{"formula": "Ni3Sn4", "sg": "C2/m", "case": "+1.5% biaxial strain in the (001) plane, other dimensions held", "xc": "PBEsol", "DOS within ~0.2 eV of E_F [states/eV per atom]": 0.478}
{"formula": "In5AlN6", "sg": "Pmm2", "xc": "r2SCAN", "remark": "without LO-TO splitting", "highest optical phonon frequency at Γ [cm-1]": 675}
{"formula": "ZnInAlO4", "sg": "Imma", "case": "+3.38% shear strain between [100] and [001]", "xc": "GLLB-SC", "calculated energy gap [eV]": 4.22}
{"formula": "caesium hexafluorosilicate (Cs2SiF6)", "sg": "Fm-3m", "xc": "PET-MAD-S 1.6+D3(BJ) (machine-learned potential)", "remark": "without LO-TO splitting", "highest optical phonon frequency at Γ [cm-1]": 724, "expt.": "highest zone-centre phonon 723 cm⁻¹ (powder, infrared absorption in Nujol mull)"}